| Crystal | Space group | System | experiment | Theory | Remark | Result |
|---|---|---|---|---|---|---|
| PbCdSe$_2$ | R3m | - | - | rev-vdW-DF2 | - | calculated band gap 1.00 eV |
| SrPbTi$_2$O$_6$ | P4/mmm | (001)-plane biaxial strain: +0.75% | - | PET-MAD-S 1.6 (machine-learned potential) | - | volume 12.1 Å³/atom |
| PbSi$_2$C$_2$Sn | P3m1 | - | - | LDA | doubtful | density of states within about 0.4 eV of the Fermi level 0.243 states/eV per atom |
| GaAlP$_2$ | P3m1 | - | - | r²SCAN | - | volume 20.4 Å³/atom |
| Co$_3$SeSn$_2$Te | R3m | - | - | GGA-PBEsol | - | density of states within about 0.2 eV of the Fermi level 0.651 states/eV per atom; spin polarisation near the Fermi level 14.21 %; largest spin moment on one atom 0.222 μB |
| InGa$_3$Al$_2$N$_6$ | P-4m2 | (001)-plane biaxial strain: +3% | - | revPBE+D3 | - | calculated band gap 1.41 eV |
| ScSi$_2$VO$_8$ | I-4m2 | - | - | SevenNet-l3i5 (machine-learned potential) | - | volume 10.3 Å³/atom |
| SiGe | Cm | (001)-plane biaxial strain: +3.6% | - | GGA-PBEsol | - | volume 22.5 Å³/atom |
| AlB2-type magnesium diboride | P6/mmm | - | shear modulus = 115.6 GPa (polycrystal, 295 K, resonant ultrasound spectroscopy), Young's modulus = 273.5 GPa (ceramic, resonant ultrasound spectroscopy) | GGA-PBEsol | - | density of states within about 0.2 eV of the Fermi level 0.232 states/eV per atom; mean Fermi velocity 8.501 10⁵ m/s; shear modulus (Hill average) 126.3 GPa; Young's modulus (Hill average) 297.0 GPa; elastic constant C11 439.1 GPa; elastic constant C12 64.16 GPa |
| HfVS$_4$ | - | two-dimensional (2D) nanosheet, -0.8% in-plane uniaxial strain perpendicular to the shortest lattice vector | - | GGA-PBEsol | - | transverse strain in the plane 0.107 % |
| Ag2ZnSnS4 | I-4 | - | - | PET-MAD-S 1.6 (machine-learned potential) | - | formation energy -0.52 eV/atom |
| CdZn$_5$O$_6$ | Cm | (100)-plane biaxial strain: +2.4% | - | GGA-PBE | - | hole mass (harmonic mean over directions) 0.266 m_e; energy relative to the unstrained cell 7.261 meV/atom; mean in-plane stress, positive in tension 3.849 GPa |
| CaMnSnO$_4$ | Imma | - | - | GGA-PBE | doubtful | density of states within about 0.4 eV of the Fermi level 0.086 states/eV per atom; spin polarisation near the Fermi level 60.06 % |
| Hf$_2$ZrSiO$_8$ | R3m | - | - | GGA-PBE | - | mean electron effective mass 1.32 m_e |
| NaMgAlO3 | C2/c | - | - | HSE06+D3(BJ)-ATM | - | calculated band gap 4.26 eV |
| In3P2As | P3m1 | - | - | r²SCAN+rVV10 | - | elastic constant C33 128.2 GPa; elastic constant C44 28.12 GPa; Poisson's ratio (Hill average) 0.294; Vickers hardness (empirical estimate) 4.890 GPa; longitudinal speed of sound in a polycrystal 4.683 km/s; transverse speed of sound in a polycrystal 2.530 km/s |